DFT results

[r²SCAN] MgTaRuIr (space group F-43m, cubic): net magnetic moment μ = 0.00 μB/atom
[PBE0] Li10BaLa4Al4SiO20 (space group Cm, monoclinic): E_form = -2.84 eV/atom
[r²SCAN] Ba6Sc2Te3O18 (space group Immm, orthorhombic): rigidity modulus = 73 GPa, tensile modulus = 182 GPa
[r²SCAN] V14Si5O24 (space group P-3m1, trigonal): mean atomic volume = 10.0 Å³/atom
[r2SCAN+U] Y7Cu15ZnTaO32 (space group P1, triclinic) (remark: the magnetic order is undecided): net magnetic moment μ = 0.02 μB/atom
[a learned potential (on structures that it relaxed and DFT didn't)] Ti3V2Si3 (space group P6_3/mcm, hexagonal), ion: V, by: vacancy, directions: 1: activation energy for vanadium migration by the vacancy mechanism along the most favourable path, from a machine-learned interatomic potential = 1.93 eV
[r²SCAN] ThAu2InAl (space group P4/nmm): mean atomic volume = 21.8 Å³/atom
[r²SCAN] (001) Zr5Pd6Sn9 surface (space group Pnna, orthorhombic): γ_surf = 0.49 J m⁻²
[r²SCAN] TiSi (space group I41/amd): net magnetic moment μ = 0.00 μB/atom
[r²SCAN] Hf5Ir2Cu3AlSn4 (space group C2): rigidity modulus = 73 GPa, tensile modulus = 186 GPa
[r²SCAN] Sc7Hg4B12 (space group R-3m): volumetric mass density = 7.05 g/cc, E_coh = 5.27 eV/atom, DOS(E_F) = 0.338 per eV per atom
[r2SCAN+rVV10] InAl2As3 (space group I-4m2, tetragonal): calculated E_g (direct) = 1.61 eV
[r²SCAN] Ta4WGeB2 (space group I4/mcm), (001) surface: work function Φ = 4.50 eV
[r²SCAN] Ni3Ga2Al (space group P-6m2): volumetric mass density = 6.85 g/cc, decomposition energy (negative if stable) = 54 meV per atom, E_coh = 4.31 eV/atom, DOS(E_F) = 0.36 per eV per atom
[r²SCAN] Mo8Si15P (space group P4mm, tetragonal): rigidity modulus = 188 GPa, tensile modulus = 437 GPa
[r2SCAN+U] Mn8WSi15O40 (space group P-1, triclinic) (remark: the magnetic order is undecided): net magnetic moment μ = 0.34 μB/atom
[r²SCAN] Ba4Y3F17 (space group R-3, rhombohedral): volumetric mass density = 5.29 g/cc, decomposition energy (negative if stable) = -11 meV per atom, E_coh = 5.85 eV/atom
[r²SCAN] In2Cr3O12 (space group Ia-3d, cubic), silver interstitial: ΔV on adding one Ag atom = -4.5 Å3, net spin moment change of the simulation cell after inserting one silver atom = 1 Bohr magnetons
[r²SCAN] NbWSi (space group P-62m, hexagonal): rigidity modulus = 127 GPa, tensile modulus = 326 GPa
[r²SCAN] (103) SrIr2As2 surface (space group I4/mmm, tetragonal): work function Φ = 3.91 eV
[r²SCAN] epsilon1-Cu3Ge (space group Pmmn), dilute Ca solute: Cu-site substitutional solution enthalpy of Ca = 0.57 eV, Cu-site substitutional solution enthalpy of Ca at solute saturation = 2.68 eV, change in supercell volume on replacing one copper atom with calcium = 18.2 Å3, Ca–vacancy binding energy for Ca on the Cu site = 0.56 eV
[the study of a defect (r2SCAN, against HSE06's band edges, with one trapped carrier's self-interaction removed)] calcite-type ScBO3 (space group R-3c, rhombohedral), boron-site beryllium: formation energy of the dopant with the Fermi level at midgap = 0.52 eV
[r²SCAN] (100) TlCu3Al4O12 surface (space group Im-3, cubic): work function Φ = 6.52 eV
[r²SCAN] LiCuCdGeS4 (space group Pc): calculated band gap = 1.47 eV
[HSEsol] Ca2ZnH6 (space group P4_2/mnm, tetragonal): net magnetic moment μ = 0.00 μB/atom
[r²SCAN] Zr2Re7N14 (space group Cmcm, orthorhombic): calculated band gap = 0.00 eV
[r2SCAN+rVV10] Bi2ZnO4 (space group P4_2/mbc, tetragonal): mean atomic volume = 15.8 Å³/atom
[r²SCAN] CaMgSi (space group Pnma, orthorhombic): bulk modulus B = 53 GPa
[r2SCAN+U] spinel ZnCr2O4: mean atomic volume = 10.3 Å³/atom; vs observed: volume 10.32 Å³/atom (298 K, diffraction)
[r²SCAN] Ti5Ta3Al2B8C2 (space group P6_3/mmc, hexagonal): rigidity modulus = 189 GPa, tensile modulus = 445 GPa
[r2SCAN+rVV10] (011) Li4Ba2SrBi4 surface (space group Immm, orthorhombic): work function Φ = 3.40 eV
[r²SCAN] (211) La3In5O12 surface (space group Ia-3d, cubic) (remark: may be polar): γ_surf = 1.33 J m⁻²